Calculated properties

* cubic YRhTe (F-43m): OFR2 mean atomic volume 22 Å³ per atom
* trigonal CsIn$_{5}$Bi$_{2}$ (P3m1): DFT (PBEsol) mean atomic volume 35 Å³ per atom
* orthorhombic Ti$_{2}$WAl$_{9}$ (Fmmm): r2SCAN+D3(BJ) mean atomic volume 15 Å³ per atom
* Ti3NbIr2 (Cmmm): DFT (PBEsol) mean atomic volume 15 Å³ per atom
* tetragonal Rh$_{6}$ZnAgGa$_{4}$ (I4/mmm): BEEF-vdW mean atomic volume 15 Å³ per atom
* monoclinic LiCdInSe$_{3}$ (Cm), +2.4% equibiaxial strain in (001): DFT (PBEsol) mean atomic volume 27 Å³ per atom
* eta-AuSn4 (Ccce): HSE12+SOC mean atomic volume 25 Å³ per atom; vs experiment: AuSn4 (Aea2): volume 24.84 Å³/atom (diffraction)
* KGaSe2 (C2/c): DFT-LDA (remark: doubtful: it relaxed to a cell whose proportions differ from the given one's by over 8%) mean atomic volume 27 Å³ per atom
* cubic Pt$_{3}$Cd (Pm-3m): HISS+SOC mean atomic volume 16 Å³ per atom
* Zn2LaPtGa (I4mm): PET-MAD-S 1.6 (machine-learned potential) mean atomic volume 19 Å³ per atom
* tetragonal LiLaOS (P4/nmm): r2SCAN+rVV10 mean atomic volume 17 Å³ per atom
* NiSn (P6/mmm): HSE03 mean atomic volume 17 Å³ per atom; vs experiment: NiSn (P63/mmc): volume 18.18 Å³/atom (diffraction)